PBEsol predicts that GaAl3 (P21/m) has a calculated band gap of 0.0 eV. PBE gives the (010) facet of orthorhombic HfPtSi (Pnma) (5.8 Å thick layer) a calculated band gap of 0.0 eV. HSEsol predicts that rhombohedral PbSnBr6 (R3) has a calculated band gap of 2.4 eV. optB88-vdW gives monoclinic Pt3Li2 (C2/m) a calculated band gap of 0.0 eV. BLYP predicts that the (010) surface of SiSn (Imm2) (8.4 Å film, hydrogen-capped) has a calculated band gap of 0.3 eV. In the lab, bulk Ag (Fm-3m) shows a band gap of 0 eV (a metal, no gap). PBEsol gives the (110) facet of cubic silver (Ag) (Fm-3m) (13.2 Å thick layer) a calculated band gap of 0.0 eV. PBE predicts that M'-LuTaO4 (P2/c) has a calculated band gap of 4.1 eV. PBE predicts that the (11-20) surface of Cd2SeTe (R3m) (4.5 Å film) has a calculated band gap of 1.9 eV. LDA predicts that orthorhombic TiTaWMo (Cmm2) has a calculated band gap of 0.0 eV. HSE06 predicts that the (11-20) facet of rhombohedral Al2CTe (R3m) (5.4 Å thick layer) (remark: doubtful: the step to a band edge, which was taken from another method's bands, may not hold here) has a calculated band gap of 0.8 eV. LDA predicts that the (11-20) surface of Ge3Si (R3m) (9.8 Å film, hydrogen-capped) has a calculated band gap of 0.9 eV. LDA predicts that monoclinic Pb2Sn2S3Se3 (C2/m) has a calculated band gap of 0.0 eV. r²SCAN predicts that orthorhombic TiSnS4 (Imma) has a calculated band gap of 0.2 eV. PBE gives the (11-20) facet of trigonal Ag2CuIn (P3m1) (6.0 Å thick layer) a calculated band gap of 0.0 eV. PBE0@PBE predicts that a (010) film of CaF2 (about 8 Å thick, with H for the outermost F) has a calculated band gap of 5.5 eV. PBE predicts that the (11-20) surface of Ag5In3 (P-3m1) (6.2 Å film) has a calculated band gap of 0.0 eV. optB88-vdW predicts that the (010) surface of SiGe2N4 (P21/m) (6.0 Å film) has a calculated band gap of 1.4 eV. WC predicts that monoclinic GeSi2O6 (C2) has a calculated band gap of 4.5 eV. r²SCAN predicts that a (110)-oriented film of indium antimonide (InSb) (approx. thickness 12 Å, N instead of the outermost Sb) has a calculated band gap of 0.0 eV. PBEsol gives the (11-20) facet of rhombohedral Li4AuCuSb2 (R3m) (4.5 Å thick layer) (remark: doubtful: the gap is so narrow that the bands may be crossed or inverted) a calculated band gap of 0.1 eV. HSE06@PBE gives trigonal ordered Na1.5Li1.5Sb (P3m1) a calculated band gap of 1.5 eV. Experimentally, bulk GeS0.5Se0.5 (alloy, Pnma) has a band gap of 1.28 eV (optical absorption). r²SCAN predicts that a nanosheet of monoclinic ordered GeS0.5Se0.5 (P21/m) (4-layer-thick film) has a calculated band gap of 1.3 eV. HSE06@PBE gives the (010) facet of orthorhombic CdZn2O3 (Imm2) (20.0 Å thick layer) a calculated band gap of 1.7 eV. HSE06@PBE predicts that orthorhombic Hf2SiGeO8 (Fmm2) has a calculated band gap of 6.0 eV.